Calculations on ordered In0.5Ga0.5Se in #160 (at 6 GPa) with LDA (remark: without LO-TO splitting) yield a highest optical phonon frequency at Γ of 294 cm-1.
When VSe2 (P-3m1) is measured, a = 3.36 Å (CdI2 type). With PBE+D3(BJ), we obtain for VSe2 in P-3m1 (remark: not the ground state) a density of 6.152 g/cc, an avg. NN distance rNN of 2.471 Å, an a-axis lattice constant of 3.299 Å, a c lattice constant of 5.981 Å and an avg. NN distance at the V site (6 neighbors) of 2.471 Å.
With rev-vdW-DF2, we obtain for TaMoSe2Te2 in #187 (+1.2% (0001) biaxial strain) a theoretical band gap of 0.0 eV.
With PBE, we obtain for TiMoAlC in #164 a N(E) within ~0.2 eV of EF of 0.305 states/eV per atom.
With MACE-MPA-0+D3(BJ) (machine-learned potential), we obtain for In6P4SbAs in #8 an atomic volume of 28 Å³/atom.
Calculations on Pb2PdO3 in Immm with MACE-MPA-0 (machine-learned potential) yield a formation energy of -0.9 eV atom⁻¹.
When TiAl3 (phase not stated) is measured, the band gap is 0 eV (metallic, no gap). With r2SCAN, we obtain for TiAl3 in #44 a theoretical band gap of 0.0 eV.
Calculations on CaPbTi2O6 in #121 with MS2 (remark: doubtful) yield a conduction-band effective mass of 0.86 m_0.
Calculations on Ti2Sn3S5Se5 in P3m1 (+1.5% biaxial strain in the (0001) plane) with PET-OMAD-S+D3(BJ) (machine-learned potential) yield an atomic volume of 21 Å³/atom.
With SevenNet-l3i5 (machine-learned potential), we obtain for Sr2ZrSnO6 in #127 a softest optical mode frequency at q = 0 (negative if unstable) of -86.24 cm-1.
With PBEsol, we obtain for Hf3Ru3BiAs2 in #143 an atomic volume of 17 Å³/atom.
With PBE, we obtain for LiPtCd2 in Fm-3m a softest optical mode frequency at q = 0 (negative if unstable) of 116.3 cm-1.
With r2SCAN, we obtain for ordered In0.5Al0.5N in #156 (+1.5% uniaxial strain parallel to [0001]) a conduction-band effective mass of 0.16 m_0.
Calculations on In2Ga2N3As in R3m with PBEsol yield a theoretical band gap of 0.0 eV.
As measured, unstrained SiC (3C, F-43m) has a band gap of 2.4 eV (indirect). With vdW-DF-cx, we obtain for beta-SiC (-1.5% [001] uniaxial strain, lateral dimensions fixed) a theoretical band gap of 1.2 eV.
With MACE-MPA-0+D3(BJ) (machine-learned potential), we obtain for ordered Sn0.25Ge0.25Si0.5O2 in #47 an atomic volume of 9 Å³/atom.
Calculations on Na3FeAl9Si5 in P-62m with PBE yield a formation energy of -0.1 eV atom⁻¹.
Calculations on Cu3Fe in #225 with MACE-MPA-0 (machine-learned potential) yield a formation energy of 0.2 eV atom⁻¹.
Calculations on Ti4NbN5 in #87 (+1.5% (001) biaxial strain) with r2SCAN yield a N(E) within ~0.2 eV of EF of 0.376 states/eV per atom, an energy relative to the unstrained structure of 8.384 meV atom⁻¹ and a mean in-plane normal stress in the tension-positive convention of 9.224 GPa.
Calculations on ordered Hf0.2Ti0.8Se2 in #164 (-1.5% uniaxial strain parallel to [1-100]) with optB88-vdW yield a N(E) within ~0.4 eV of EF of 0.288 states/eV per atom.
With PBE, we obtain for ordered SrHf0.5Zr0.5O3 in #53 (remark: doubtful) a hole eff. mass (directional harmonic avg.) of 2.250 m_0.
With HSE06, we obtain for alumotantite (AlTaO4) (-0.8% (010) biaxial strain) a theoretical band gap of 5.0 eV.
Experiment gives MgZnO2 (alloy, P63mc) a band gap of 4.5 eV (film). With GW (G₀W₀@PBE), we obtain for MgZnO2 in P-4m2 (at 12 GPa) a theoretical Eg (direct) of 4.091 eV.
Calculations on TaRhIr2 in #123 with r2SCAN yield a N(E) within ~0.2 eV of EF of 0.351 states/eV per atom and a mean Fermi speed of 6.462 10⁵ m/s.
With LDA, we obtain for an isolated sheet of BiTeCl an electron affinity of 4.5 eV.
Calculations on Cs2Cu2Br3Cl3 in Fmm2 with PET-OMAD-S (machine-learned potential) yield a formation energy of -1.1 eV atom⁻¹.
With SevenNet-0+D3(BJ) (machine-learned potential), we obtain for t-Te (+1% [1-100] uniaxial strain, lateral dimensions fixed) (remark: doubtful: this method may have relaxed the cell to another structure than the given one) an energy relative to the unstrained structure of 0.557 meV atom⁻¹ and a uniaxial stress (tension positive) of 0.554 GPa.
Calculations on ordered Hf0.4Zr0.6N in #139 with PET-OMat-S (machine-learned potential) yield a compression modulus of 243 GPa.
Calculations on CdCl2 in #166 with PBE+D3(BJ) yield an elastic modulus C33 of 22.98 GPa, an elastic modulus C44 of 6.22 GPa and a polycrystalline Poisson's ratio ν (Hill average) of 0.297.
With r2SCAN, we obtain for CuAl5 in #164 (-1.5% uniaxial strain parallel to [0001]) an atomic volume of 15 Å³/atom.
Experimentally, unstrained Co2SiO4 (γ (spinel), Fd-3m) has a density of 5.173 g/cm³ (296 K, X-ray diffraction). Calculations on spinel Co2SiO4 (+0.5% (001) biaxial strain) with PBE yield a density of 5.112 g/cc, an avg. NN distance rNN of 1.787 Å, a d_min(Si–first shell) of 1.665 Å, a d_max from Si to its first coordination shell of 1.665 Å and a (001) out-of-plane strain of -0.470 %.
Experiment gives SrTiO3 (Pm-3m) a refractive index of 2.41 (visible light). Experiment gives SrTiO3 (perovskite, Pm-3m) an electronic permittivity of 5.2. Experiment gives SrTiO3 (phase not stated) a size of the birefringence of 0.001 (single crystal, 99% 18O-substituted, ferroelectric, approximate low-temperature maximum, zero field, rotating analyzer). With PBE+U, we obtain for SrTiO3 in #99 a mean high-frequency relative permittivity of 5.561, a long-wavelength refractive index n∞ averaged over polarisation directions of 2.358 and a birefringence Δn (ne − no) of -0.017.